Formula; Symmetry; System; Method; Remark; Result; observed
ordered CoAl0.5In0.5; P-3m1; -; PBEsol+DMFT; -; "largest lasting magnetic moment of any d shell in the paramagnetic regime 0.363 μB; largest equal-time local magnetic moment of any d shell 1.382 μB; quasiparticle mass renormalization 1.661"; -
RuPt6Ag3; P3m1; -; optPBE-vdW; -; calculated band gap 0.00 eV; -
Cs2LiYI6; Fm-3m; -1% uniaxial strain parallel to [110]; TASK; doubtful; hole effective mass (harmonic mean over directions) 1.037 m_0; -
ordered Zr0.75Ti0.25O2; P-43m; (001) plane strained biaxially by +2.4%; MACE-MPA-0 (machine-learned potential); -; V/N 11.7 Å³ per atom; -
B6PBi3Sb2; P3m1; -; HSE06; -; calculated Eg^dir 0.582 eV; -
CdSc2CSn; P4/mmm; -; PBEsol; -; E_form -0.40 eV atom⁻¹; -
Au3Cu7; C2/m; -; HSE06; -; near-Fermi-level density of states (DOS, window half-width ≈ 0.2 eV) 0.221 states/eV per atom; -
FeB; Cmcm; +0.5% uniaxial strain along [010]; LDA; -; "near-Fermi-level density of states (DOS, window half-width ≈ 0.2 eV) 0.849 states/eV per atom; mean Fermi velocity ⟨vF⟩ 2.360 10⁵ m/s; electron spin polarization in an energy window around EF -58.09 %; largest single-site spin moment (m_max) 1.118 μB; MAE per atom (> 0 for easy axis) 0.023 meV/atom; uniaxial magnetocrystalline anisotropy constant Ku (positive for easy axis) 0.470 MJ/m³"; unstrained FeB (Pnma): ordered moment 1.1 μB (for Fe, 4 K, magnetisation), magnetic anisotropy constant 0.4 MJ/m³ (an effective constant for the orthorhombic crystal, at room temperature)
LaTa2Ge2; I4/mmm; -; r2SCAN; -; V/N 20.7 Å³ per atom; -
AgZn5; P4/mmm; -; SOGGA; -; "near-Fermi-level density of states (DOS, window half-width ≈ 0.2 eV) 0.266 states/eV per atom; total-energy difference E − E_P-62m 53.04 meV/atom"; -
ScB12 (scandium dodecaboride); Fm-3m; at 3 GPa; HSE06; -; near-Fermi-level density of states (DOS, window half-width ≈ 0.4 eV) 0.065 states/eV per atom; -
Ni4AgSe8; F-43m; +2.4% uniaxial strain parallel to [111]; r2SCAN+rVV10; -; V/N 20.0 Å³ per atom; -